Benchmark for HgCoC4N4Se4 (I-4)

Lattice constant a: expt.: 11.281 Å (213 K, diffraction) | calculated: HSE 11.34 Å; GGA-PBEsol 11.15 Å; r²SCAN 11.26 Å
Volume: expt.: 21.00 Å³/atom (213 K, diffraction) | calculated: HSE 24.66 Å³/atom; r²SCAN+rVV10 20.33 Å³/atom; GGA-PBEsol 21.58 Å³/atom; r²SCAN 22.11 Å³/atom; MACE-MPA-0 (machine-learned potential) 23.78 Å³/atom
Lattice constant c: expt.: 4.621 Å (213 K, diffraction) | calculated: r²SCAN 4.88 Å; GGA-PBEsol 4.859 Å; HSE 5.37 Å